In₈Te₂Se₅S, freestanding sheet; LAK; VBM depth below vacuum 6.04 eV
Ni3Fe in C2/m; PBEsol; V/N 10.6 Å³/atom; vs observed: Ni3Fe (Pm-3m): volume 11.14 Å³/atom (diffraction)
anatase (titania), +2% (001) biaxial strain; Buckingham (force field); V/N 11.6 Å³/atom; vs observed: unstrained TiO2 (I41/amd): volume 11.35 Å³/atom (298 K, diffraction)
Ca2CdSnF8 in P4mm; PBE+D3 (remark: doubtful: it includes the strain energy of another functional's geometry); formation energy per atom -2.91 eV per atom